How well do first-principles methods describe C10H16N2O3S4 (C2/c)?

Volume
- calculated, rVV10: 10.23 Å³/atom
- calculated, HSE06+D3(BJ): 10.39 Å³/atom
- calculated, SCAN+rVV10: 9.904 Å³/atom
- calculated, r2SCAN+rVV10: 10.1 Å³/atom
- calculated, r2SCAN+D3(BJ): 10.21 Å³/atom
- lab: 11.05 Å³/atom (300 K, diffraction)